## CuSnO<sub>2</sub> (space group P4mm), under biaxial strain of +3% in the (001) plane, other dimensions fixed
DFT-LDA results
strain energy: 22.12 meV per atom
average in-plane stress (σ<sub>xx</sub> + σ<sub>yy</sub>)/2 (tensile > 0): 7.256 GPa

## rutile GeO2 (space group P42/mnm), +1.5% shear strain between [110] and [001]
PET-OMat-S+D3(BJ) (machine-learned potential) results
strain energy: 0.968 meV per atom
σ<sub>shear</sub>: 2.122 GPa

## GeSi9C2 (space group Cm), +1.5% biaxial strain in the (010) plane
DFT (PBEsol) results
density of electronic states g(E) within roughly 0.4 eV on either side of the Fermi level: 0.144 states/eV per atom
strain energy: 5.155 meV per atom
average in-plane stress (σ<sub>xx</sub> + σ<sub>yy</sub>)/2 (tensile > 0): 3.374 GPa

## ScPbAsBr<sub>2</sub> (space group P-6m2)
rVV10 results
electron band mass: 0.32 m_0

## Pt2Ni2GeSi3 (space group Pm), -1% biaxial strain in the (010) plane
PET-OMat-S (machine-learned potential) results
strain energy: 1.556 meV per atom
average in-plane stress (σ<sub>xx</sub> + σ<sub>yy</sub>)/2 (tensile > 0): -1.746 GPa

## ordered Sn<sub>0.125</sub>Si<sub>0.375</sub>Ge<sub>0.5</sub> (space group Pm)
GFN1-xTB (tight binding) results
energy relative to the Cm ordering with 42% unlike pairs: -4.216 meV per atom

## Mg<sub>2</sub>Ga<sub>2</sub>O<sub>5</sub> (space group P2<sub>1</sub>/m)
SevenNet-l3i5+D3(BJ) (machine-learned potential) results
formation energy per atom: -2.28 eV/atom

## ordered CsCl<sub>0.5</sub>Br<sub>0.5</sub> (space group P4/mmm), -1.5% biaxial strain parallel to (001)
hybrid DFT (HSE06) results
calculated band-gap energy: 6.27 eV

## ScN (space group F-43m), on the lattice of InN
DFT (PBEsol) results
G<sub>Hill</sub>: 47.78 GPa
aggregate Young's modulus Y (VRH): 123.0 GPa
elastic modulus C<sub>11</sub>: 135.8 GPa
elastic modulus C<sub>12</sub>: 76.50 GPa
elastic modulus C<sub>44</sub>: 65.78 GPa

## La2NiSiO6 (space group P4/mmm)
SevenNet-0 (machine-learned potential) results
elastic modulus C<sub>44</sub>: 65.23 GPa

## La<sub>4</sub>O<sub>4</sub>SSe (space group P2/m)
SevenNet-0 (machine-learned potential) results
formation energy per atom: -3.17 eV/atom

## Ga<sub>2</sub>AlAs<sub>2</sub>Sb (space group Imm2), uniaxial [100] strain of -2.25%
GW (G0W0 from PBE) results
calculated band-gap energy: 1.07 eV

## rock salt lanthanum monoarsenide, uniaxial [110] strain of +1%
optB88-vdW results
strain energy: 0.849 meV per atom
stress along the uniaxial loading direction (positive for tension): 0.913 GPa

## C40 vanadium disilicide
DFT (PBE) results
density of electronic states g(E) within roughly 0.2 eV on either side of the Fermi level: 0.578 states/eV per atom

## ordered Si<sub>0.5</sub>Ge<sub>0.25</sub>Sn<sub>0.25</sub> (space group R3m)
DFT (PBE) results
volume per atom: 25.0 Å³ per atom

## beta-trisilicon tetranitride (space group P6<sub>3</sub>/m), under biaxial strain of +2% in the (10-10) plane, other dimensions fixed
DFT (PBE) results
mean nearest-neighbour (NN) spacing: 1.762 angstrom
minimum distance from Si to its nearest neighbors: 1.757 angstrom
longest center-to-vertex distance in the Si coordination polyhedron: 1.777 angstrom

## HgZnSTe (space group R3m)
PET-MAD-S 1.6 (machine-learned potential) results
G<sub>Hill</sub>: 19.26 GPa
aggregate Young's modulus Y (VRH): 51.24 GPa
elastic modulus C<sub>11</sub>: 81.89 GPa
elastic modulus C<sub>12</sub>: 36.78 GPa
elastic modulus C<sub>13</sub>: 30.73 GPa
elastic modulus C<sub>33</sub>: 93.04 GPa

## ordered YSc<sub>0.5</sub>In<sub>0.5</sub>N<sub>2</sub> (space group R3m)
PET-MAD-S 1.6 (machine-learned potential) results
volume per atom: 13.3 Å³ per atom

## ordered In<sub>0.5</sub>AlGa<sub>0.5</sub>Se<sub>3</sub> (space group Cm)
SevenNet-0 (machine-learned potential) results
remark: doubtful: it relaxed to a cell whose proportions differ from the given one's by over 8%; without LO-TO splitting
maximum zone-center phonon frequency (no LO-TO splitting): 381 1/cm

## Ga<sub>2</sub>AlN<sub>3</sub> (space group P3m1), +2% biaxial strain parallel to (0001)
DFT (r2SCAN) results
calculated band-gap energy: 2.69 eV
experiment: Ga2AlN3 (alloy, P63mc): band gap = 4.09 eV (film, photoluminescence peak)

## hexagonal La2O3 (space group P-3m1), -1.5% biaxial strain in the (11-20) plane
DFT (PBEsol) results
volume per atom: 15.7 Å³ per atom
experiment: unstrained La2O3 (Ia-3): volume = 18.62 Å³/atom (diffraction)

## MoAl2 (space group I41/amd), +2% biaxial strain in the (001) plane
DFT (PBE) results
volume per atom: 15.5 Å³ per atom

## AgCuPdSn (space group R3m), at 12 GPa
DFT (PBEsol) results
volume per atom: 14.8 Å³ per atom

## Rh<sub>2</sub>NiAgAl<sub>12</sub> (space group I4/mmm), P = 8 GPa
DFT-LDA results
density of electronic states g(E) within roughly 0.4 eV on either side of the Fermi level: 0.333 states/eV per atom